Formula & Space group & observed & Functional & Remark & Result \\
\hline
CuGaOS & P21/c & - & r²SCAN & doubtful & hole eff. mass (directional harmonic avg.) 0.696 m_0 \\
monoclinic Cu2In2STe3 & C2, No. 5 & - & r²SCAN & doubtful: it includes the strain energy of another functional's geometry & formation energy -0.42 eV atom⁻¹ \\
tetragonal Cl4CuGa & I-4, No. 82 & - & PBEsol & - & conduction-band effective mass 0.51 m_0 \\
monoclinic rubidium tetrachloroaurate(III) & P2_1/c, No. 14 & RbAuCl4 (C2/c): formation enthalpy = -614 kJ/mol (isoperibol solution calorimetry) & PBEsol & - & formation energy -0.99 eV atom⁻¹ \\